Lattice constant c: calculated and measured

Cs2CuO2 (I4/mmm): calculated: PBEsol 13.62 Å | lab: 14.559 Å (diffraction)
Mg3Ir (P63/mmc): calculated: r²SCAN 8.204 Å; PBE 4.637 Å; PBEsol 8.202 Å | lab: 8.229 Å (diffraction)
Sr2BN2Br (R-3m): calculated: r²SCAN 26.63 Å; PBEsol 26.44 Å | lab: 26.461 Å (powder X-ray diffraction)
CsCo2Se2 (I4/mmm): calculated: r²SCAN 15.44 Å; PBEsol 14.21 Å | lab: 14.85 Å (single crystal, 10 K, single-crystal neutron diffraction on a triple-axis spectrometer); 15.041 Å (100 K, neutron powder diffraction)
CoAs2O6 (P-31m): calculated: r²SCAN 4.473 Å | lab: 4.5 Å (PbSb2O6 type); 4.497 Å (neutron powder diffraction)
ErCo4Ge2 (P42/mnm): calculated: PBE 3.689 Å | lab: 3.743 Å (ZrFe4Si2 type)
YAuIn (P-62m): calculated: PBE 4.04 Å; r²SCAN 4.025 Å | lab: 3.909 Å (Fe2P type)
NASICON-type RbSn2P3O12: calculated: PBEsol 24.12 Å; r²SCAN 24.11 Å | lab: 24.007 Å (NASICON type, single crystal, 298 K, single-crystal X-ray diffraction)
Ti5GaSb2 (I4/mcm): calculated: r²SCAN 5.183 Å | lab: 5.327 Å (tetragonal)
Ti2GaN (P63/mmc): calculated: vdW-DF2 13.5 Å; r²SCAN 13.25 Å; PBEsol 13.18 Å; PBE0 13.27 Å; r²SCAN+D3 13.18 Å | lab: 13.3 Å; 13.33 Å (hexagonal)
rhombohedral BiI3: calculated: vdW-DF-cx 20.71 Å; PBE 23.38 Å; LDA 20.03 Å; PBE0 22.99 Å; HSE06 22.92 Å | lab: 20.68 Å (BiI3 type); 20.65 Å (DO5); 20.703 Å (trigonal layered)
PtTe (R-3m): calculated: HSE06+D3 19.2 Å; PBE 20.51 Å; LDA 19.69 Å; r²SCAN 20.67 Å; PBEsol 19.83 Å | lab: 19.819 Å (295 K, powder X-ray diffraction)